Computed values

BaZn(PO₄)F in P2₁/c, No. 14 was studied in GGA-PBEsol, where its ρ_calc equals 4.44 g/cm3 and its formation energy ΔEcp relative to the most competing phases equals 30 meV per atom.
the (001) MgV₂O₄ surface in I4₁/amd, No. 141 was studied in r²SCAN (remark: may be polar), where its surface energy per unit area equals 1.43 J/m^2.
Ba₃SrTe₂Se₂ in R3̄m, No. 166 was studied in r²SCAN+rVV10, where its shear elastic modulus equals 22 GPa and its Young's modulus E equals 55 GPa.
Within r²SCAN, CsRbSn₂I₆ in Pmc2₁, No. 26 is found to have a net magnetization of 0.00 μB/atom.
Pb₈Bi₉Te₉ in C2/m, No. 12 was studied in r²SCAN+rVV10, where its ρ_calc equals 8.71 g/cm3, its formation energy ΔEcp relative to the most competing phases equals 39 meV per atom, its atomisation energy per atom equals 2.98 eV/atom and its DOS at EF equals 0.15 per eV per atom.
Within r²SCAN, NbGaSi in Cmcm, No. 63 is found to have a volume per atom of 15.4 Å³ per atom.
the (0001) PbBi₂S₄ surface in R3̄m, No. 166 was studied in r²SCAN, where its surface energy per unit area equals 0.03 J/m^2.
When Cu3VO4 (I-42m) is measured, the optical gap is 1.17 eV (roughly, at an unstated temperature, by diffuse reflectance, on a powder). copper(I) orthovanadate in C2/c, No. 15 was studied in HSE06, where its calculated direct gap Eg^dir equals 1.58 eV.